How well do first-principles methods describe Gd4TiO4Se4 (C2/m)?

Band gap
- measured: 0.38 eV (polycrystal, transport gap)
- calculated, HSE06: 1.31 eV
- calculated, PBE: 0.45 eV
- calculated, r2SCAN: 0.73 eV

Volume
- measured: 19.56 Å³/atom (diffraction)
- calculated, PBE: 19.98 Å³/atom
- calculated, r2SCAN: 19.7 Å³/atom